{"compound": "HfO5W", "space_group": "Pmn2_1", "system": "-0.5% biaxial strain parallel to (010)", "method": "LDA", "distance from W to its farthest first-shell neighbor [angstrom]": 2.100, "strain along the (010) plane normal [%]": 0.256}
{"compound": "SnGe4C", "space_group": "P3m1", "method": "PET-OMat-S (machine-learned potential)", "bulk elastic modulus [GPa]": 59}
{"compound": "ordered ZnTe0.75Se0.25", "space_group": "P-43m", "method": "LDA", "remark": "doubtful", "average electronic part of the relative permittivity": 8.975, "directionally averaged long-wavelength refractive index": 2.996}
{"compound": "Sn (tin)", "space_group": "P6_3/mmc", "method": "r²SCAN", "volume [Å3/atom]": 35.3, "experimental value": "Sn (I41/amd): volume = 27.05 Å³/atom (diffraction)"}
{"compound": "NaCl-type gallium antimonide", "method": "RPBE", "volume [Å3/atom]": 25.7}
{"compound": "C3Hf2V", "space_group": "C2/m", "system": "uniaxial strain ε = +2% along [010]", "method": "PBE", "density of states within about 0.4 eV of the Fermi energy [states/eV per atom]": 0.384, "E_strained − E_unstrained [meV per atom]": 5.982, "axial stress under uniaxial loading (tensile positive) [GPa]": 8.214}
{"compound": "Al2C2Mo3Ti", "space_group": "P3m1", "system": "uniaxial strain ε = +2% along [0001]", "method": "PBEsol", "average strain perpendicular to the loading direction [%]": -0.539}
{"compound": "Al2NiTa", "space_group": "Fm-3m", "method": "MACE-MPA-0 (machine-learned potential)", "formation energy from the elements [eV per atom]": -0.04}
{"compound": "K2NiO2", "space_group": "I4/mmm", "system": "-1% biaxial strain parallel to (001)", "method": "PBEsol", "magnetic moment [μB/atom]": 0.40}
{"compound": "N2VW", "space_group": "R-3m", "method": "PBE", "remark": "doubtful", "mass per unit volume [g cm⁻³]": 11.41, "mean nearest-neighbour distance [angstrom]": 2.101, "cell length a [angstrom]": 2.950, "lattice constant c [angstrom]": 15.22, "average distance from the V site to its 6 nearest neighbors [angstrom]": 2.077}
{"compound": "CrO3RbSr", "space_group": "Cmce", "method": "PBE+U", "largest local magnetic moment (spin contribution) [μ_B]": 2.810}
{"compound": "LaBiAl2O6", "space_group": "I-42m", "system": "+2.4% biaxial strain in the (001) plane", "method": "r²SCAN", "E_strained − E_unstrained [meV per atom]": 11.80, "direction-averaged in-plane stress σip (positive for tension) [GPa]": 7.227}
{"compound": "CsPbBr3", "space_group": "Pm-3m", "system": "on the lattice of CsPbI3", "method": "HSE06@PBE", "theoretical band gap Eg [eV]": 2.75}
{"compound": "C2SiTi", "space_group": "P6_3mc", "system": "uniaxial strain ε = +1.5% along [0001]", "method": "PBE", "remark": "doubtful", "average electronic part of the relative permittivity": 12.92, "directionally averaged long-wavelength refractive index": 3.594}
{"compound": "HfSi5N8", "space_group": "I-4", "method": "RPBE", "remark": "doubtful: it includes the strain energy of another functional's geometry", "formation energy from the elements [eV per atom]": -0.89}
{"compound": "ordered Ge0.625Si0.375", "space_group": "P3m1", "system": "uniaxial strain ε = +2.4% along [1-100]", "method": "Tersoff (force field)", "volume [Å3/atom]": 21.9}
{"compound": "PdSi", "space_group": "F-43m", "method": "r²SCAN", "density of states within about 0.2 eV of the Fermi energy [states/eV per atom]": 0.420, "mean Fermi velocity ⟨vF⟩ [10⁵ m/s]": 10.17, "relative total energy (P213 phase taken as zero) [meV per atom]": 303.8}
{"compound": "WSSe", "system": "sheet, -1.5% biaxial strain in its plane", "method": "CHGNet 0.3.0 (machine-learned potential)", "remark": "without LO-TO splitting", "ω_max(Γ) [1/cm]": 395}
{"compound": "As6Ga5In", "space_group": "P3m1", "system": "uniaxial strain ε = -2% along [0001]", "method": "PBEsol", "remark": "without LO-TO splitting", "ω_max(Γ) [1/cm]": 275}
{"compound": "ordered Zr0.5Ti0.5O2", "space_group": "Cmmm", "system": "-0.8% biaxial strain parallel to (100)", "method": "LDA", "volume [Å3/atom]": 11.1}
{"compound": "ordered CGe0.5Si0.5", "space_group": "C2/m", "system": "3 GPa", "method": "PBE+D3", "volume [Å3/atom]": 11.1}
{"compound": "Fe2MnO8Ta2", "space_group": "C2/c", "method": "PBE+U", "magnetic moment [μB/atom]": 0.00}
{"compound": "W4S5Se3", "space_group": "P3m1", "system": "-0.5% biaxial strain in the (0001) plane", "method": "GFN1-xTB (tight binding)", "conduction-band effective mass [m_0]": 0.60}
{"compound": "C3W2Zr2", "space_group": "R3m", "system": "+0.5% biaxial strain parallel to (0001)", "method": "WC", "density of states within about 0.2 eV of the Fermi energy [states/eV per atom]": 0.456}